Calculated properties

At the PET-OMat-S+D3(BJ) (machine-learned potential) level, In3AlP3Sb in Pmm2 (+3% biaxial strain in the (100) plane) shows a volume of 27 Å³ per atom.
At the DFT-PBEsol level, BaBe2As2 in I4/mmm shows a lowest optical phonon at the zone centre (negative if imaginary) of 84.95 cm⁻¹.
According to DFT (LDA), Ag3Ga in Pm-3m has a density of states within about 0.2 eV of the Fermi level of 0.312 states/eV per atom and a mean Fermi velocity of 11.18 10⁵ m/s.
At the DFT (r2SCAN) level, Mg2NbPd2Au in I4/mmm shows a volume of 16 Å³ per atom.
At the DFT (r2SCAN) level, Hf3Rh6Zn2Ga in Immm shows a lattice constant a of 4.394 Å, a lattice constant b of 6.284 Å, a lattice constant c of 13.17 Å, a density of 12.36 g/cm³ and a mean distance to the nearest neighbour of 2.692 Å.
In experiments on unstrained InSe (gamma (layered), R3m), the highest zone-centre phonon is 227 cm⁻¹ (Raman). According to PET-MAD-S 1.6+D3(BJ) (machine-learned potential), InSe in C2/m (+1.5% biaxial strain in the (100) plane) (remark: doubtful: it relaxed to a cell whose proportions differ from the given one's by over 8%; without LO-TO splitting) has a highest zone-center phonon frequency of 227 cm⁻¹.
According to optB88-vdW, Ba6ZrS8 in Fm-3m has a formation energy of -2.3 eV per atom.
According to hybrid DFT (HSE06), ordered Mg0.5Cd0.5Te in Cm has a formation energy of -0.8 eV per atom.
According to AK13, Ag2NaIrH6 in Fm-3m has a mean electronic relative permittivity of 4.343, a long-wavelength refractive index (mean over directions) of 2.084 and a birefringence (extraordinary less ordinary index) of 0.000.
According to hybrid DFT (HSE06), SiSn in P3m1 has a calculated band gap of 0.0 eV.
Measurements on unstrained SiC (4H, P63mc) find a thermal conductivity of 4.9 W/(cm K) (298 K, high purity), a thermal conductivity of 471 W/(m K) (single crystal, in the basal plane, 300 K, semi-insulating) and a thermal conductivity of 345 W/(m K) (single crystal, along c, 300 K, semi-insulating). According to PET-MAD-S 1.6 (machine-learned potential), 4H-SiC (under biaxial strain of -1% in the (10-10) plane) has a mean lattice thermal conductivity at 300 K of 438.5 W/(m K), a lattice thermal conductivity across the c axis at 300 K of 469.1 W/(m K), a lattice thermal conductivity along the c axis at 300 K of 377.2 W/(m K) and a mean lattice thermal conductivity at 300 K with a single isotope of each element of 484.8 W/(m K).
In experiments on C (R-3m) at ambient pressure, the volume is 8.74 Å³/atom (diffraction). At the r2SCAN+rVV10 level, rhombohedral graphite (C) in R-3m (at 2 GPa) shows a volume of 8 Å³ per atom.
According to MACE-MPA-0 (machine-learned potential), Zr2AlSi2 in Immm (remark: without LO-TO splitting) has a highest zone-center phonon frequency of 394 cm⁻¹.
According to hybrid DFT (HSE06), NbV2Al in I4/mmm has a bulk modulus of 166 GPa.
At the hybrid DFT (HSE06) level, NiCu in C2/m shows a calculated band gap of 0.0 eV.
According to DFT (r2SCAN), LaScCu2O2Te2 in P4mm (at the lattice parameters of YScCu2O2Te2) (remark: without LO-TO splitting) has a highest zone-center phonon frequency of 483 cm⁻¹.